Calculated properties

When Sc3Ni7Ga2 (R-3m, #166) is calculated with r2SCAN, the bulk modulus is 154 GPa. When Ce2Np2N7 (Fd-3m, #227) is calculated with r2SCAN, the other spins edge below the valence band top is 0.06 eV and the other spins edge above the conduction band bottom is 0.04 eV. When LaFe2Si2 (I4/mmm, #139) is calculated with r2SCAN, the log moment slope with log volume is 1.18 and the hydrostatic bulk modulus is 98.9 GPa. We ran r2SCAN on Rh2InSn2 (Pmmn, #59) and found that its states at the Fermi level per eV per atom of its element (Rh 4d) is 0.53, its states at the Fermi level per eV per atom of its element (In 5s) is 0.058, its states at the Fermi level per eV per atom of its element (In 5p) is 0.22, its states at the Fermi level per eV per atom of its element (Sn 5s) is 0.071 and its states at the Fermi level per eV per atom of its element (Sn 5p) is 0.27. When C13H23N3O3 (P1) is calculated with r2SCAN+rVV10, the electron mass (at 17° from c) is 5.2 m_e, the electron mass (at 25° from [011]) is 6.7 m_e and the electron mass (at 12° from the normal to the bc plane) is 24 m_e. We ran r2SCAN on Sc3HfGeSi7 (Pmm2) and found that its states at the Fermi level is 0.29 per eV per atom. When Cr3Si-type Mo3Os is calculated with r2SCAN, the volume is 15 Å³/atom. Experimentally, Mo3Os (Pm-3n) has a volume of 15.34 Å³/atom (diffraction). We ran r2SCAN on HfTiPd4Al2 (P-6m2, #187) and found that its interband ε2 (3 eV) is 13 and its interband ε2 (5 eV) is 6.5. We ran r2SCAN+U on CuMg2Ta2O8 (C2/c, #15) and found that its magnetisation is 0.081 T. We ran r2SCAN on Ta2Cu3Ge (P6_3/mmc, #194) and found that its permittivity at 633 nm (ε1) is -3.4 and its permittivity at 633 nm (ε2) is 18. We ran r2SCAN+rVV10 on LiSn3I8 (R-3m, #166) and found that its interband ε2 (0.5 eV) is 1.2, its interband ε2 (0.75 eV) is 0.03, its interband ε2 (1 eV) is 0.16, its interband ε2 (1.25 eV) is 0.99, its interband ε2 (1.5 eV) is 1.4 and its interband ε2 (2 eV) is 0.95. We ran r2SCAN on Zr3AuC (Cmcm, #63) and found that its interband ε2 (0.5 eV) is 47, its interband ε2 (0.75 eV) is 37, its interband ε2 (1 eV) is 31, its interband ε2 (1.25 eV) is 32, its interband ε2 (1.5 eV) is 26 and its interband ε2 (2 eV) is 17. When Y5ZnAl4 (P4/mmm, #123) is calculated with r2SCAN, the width of hyperbolic range is 0.00 eV and the mean interband ε2 from 800 to 2500 nm is 20. We ran r2SCAN on La2Au3Ga6 (P-62m) and found that its wavelength (dip in reflectance) is 500 nm and its reflectance (dip in reflectance) is 49 %. When NbPd6Te (P4/mmm) is calculated with r2SCAN, the nearest neighbours (Nb–Pd) is 2.73 Å, the nearest neighbours (Pd–Pd) is 2.73 Å and the nearest neighbours (Pd–Te) is 2.81 Å. We ran r2SCAN on Sc8CuSe3 (Pm, #6) and found that its volume is 21 Å³/atom. When CsNiNp2S4 (Cmcm, #63) is calculated with r2SCAN, the field gradient Vzz (Cs) is 6.11 ×10²¹ V/m², the field gradient's asymmetry (Cs) is 0.90, the quadrupole coupling size (Cs) is 0.506 MHz, the highest NQR line (Cs) is 0.099 MHz, the field gradient Vzz (Ni) is -3.56 ×10²¹ V/m² and the field gradient's asymmetry (Ni) is 0.44. We ran r2SCAN+U on Cs2TlUI8 (P-1, #2) and found that its formation energy is -1.1 eV/atom. When Pb2NiTeO6 (Fm-3m, #225) is calculated with HSE06, the computed least direct gap is 3.49 eV and the computed band gap with spin-orbit coupling is 3.47 eV. When Mg2Cr3TiS8 (R-3m) is calculated with r2SCAN, the mean spins with what they induce (Cr) is 3 μB and the mean spins with what they induce (Ti) is 1 μB. We ran r2SCAN on Sr2Pd6SnB (R-3m) and found that its interband ε2 (0.5 eV) is 64, its interband ε2 (0.75 eV) is 50, its interband ε2 (1 eV) is 29, its interband ε2 (1.25 eV) is 15, its interband ε2 (1.5 eV) is 13 and its interband ε2 (2 eV) is 17. We ran r2SCAN on Zr3NbN3 (Cmcm) and found that its permittivity at 633 nm (ε1) is 0.32 and its permittivity at 633 nm (ε2) is 17. When Zr3SiN (Cmcm, #63) is calculated with r2SCAN, the interband ε2 (3 eV) is 12 and the interband ε2 (5 eV) is 7.7. When C10H8N2OS2 (P-1, #2) is calculated with r2SCAN+rVV10, the electron density of states mass is 6.0 m_e, the effective density of conduction states at 300 K is 3.7e+20 per cm³, the distance to the next conduction band is 0.15 eV, the hole mass is 26 m_e, the hole density of states mass is 17 m_e and the effective density of valence states at 300 K is 1.7e+21 per cm³. When Er2Pd2Pb (P4/mbm, #127) is calculated with r2SCAN, the mean Bader basin volume (Er) is 15.9 Å³, the mean Bader basin volume (Pd) is 23.5 Å³ and the mean Bader basin volume (Pb) is 29.6 Å³. When NaZnAs (P4/nmm, #129) is calculated with r2SCAN shifted to the HSE06 gap, the refractive index at long wavelengths is 3.06, the electronic permittivity is 9.36, the refractive index at 589 nm is 3.58, the birefringence at long wavelengths is 0.203, the birefringence at 589 nm is 0.263 and the onset of direct absorption at 1 per μm is 1.39 eV. When Mg2Cr2O7 (C2/m, #12) is calculated with r2SCAN+U, the electron density of states mass is 2.4 m_e, the effective density of conduction states at 300 K is 9.4e+19 per cm³, the distance to the next conduction band of its spin is 0.04 eV, the distance to the conduction bottom of the other spin is 1.27 eV, the hole mass is 4.8 m_e and the hole density of states mass is 4.7 m_e. When MgIn6Bi (C2/m, #12) is calculated with r2SCAN, the bulk modulus is 37 GPa. When MgAl4VO8 (R3m, #160) is calculated with r2SCAN+U shifted to the HSE06 gap, the computed onset above band gap is 2.65 eV, the onset of direct absorption at 10 per μm is 7.26 eV, the direct absorption at 589 nm is 0.00 per μm and the efficiency of an ideal solar cell 0.5 μm thick by direct absorption is 1.1 %. We ran r2SCAN on gadolinium sesquisulfide (Gd2S3) (Pnma, #62) and found that its mean Bader basin volume (Gd) is 16.4 Å³ and its mean Bader basin volume (S) is 26.2 Å³. When LiAcO(TeO3) (P2_1/m, #11) is calculated with r2SCAN, the computed band gap is 3.2 eV. We ran r2SCAN on La2Pd3Al4Ge (P-4m2, #115) and found that its width of hyperbolic range is 0.00 eV and its mean interband ε2 from 800 to 2500 nm is 39.